{"compound": "bcc rubidium", "measured": "volume = 88.37 Å³/atom (77 K, diffraction)", "method": "BEEF-vdW", "volume [Å³ per atom]": 93.8}
{"compound": "tetragonal Rb2MnBr4", "space_group": "#139", "method": "r2SCAN+rVV10", "remark": "not the ground state", "net magnetic moment [μB per atom]": 0.71}